Computed values

compound  symmetry  system  functional  atomic volume [Å3/atom]  experimental value
Al3NAs2  I-4m2  +1.5% (001) biaxial strain  DFT (LDA)  17.5  -
vanadium phosphide  P63/mmc  wurtzite input cell  DFT-PBEsol  16.0  volume 13.62 Å³/atom (diffraction)
NbMo4  R-3m  -  hybrid DFT (HSE06)  15.8  -
K2Mg2Si2O7  P-31m  at 4.5 gigapascals  DFT (LDA)  10.6  -
ordered Sn0.25Si0.25Ge0.5  P3m1  uniaxial strain ∥ [1-100]: +4.5%  DFT (r2SCAN)  25.6  -
SnGe2N4  Imma  +1.5% (010) biaxial strain  DFT-PBEsol  11.3  -
ordered AgI0.25Cl0.25Br0.5  I-4  -  HISS  31.3  -
ordered Cd0.6Hg0.4Se  I-4m2  uniaxial strain ∥ [100]: +2%  BLYP  32.6  -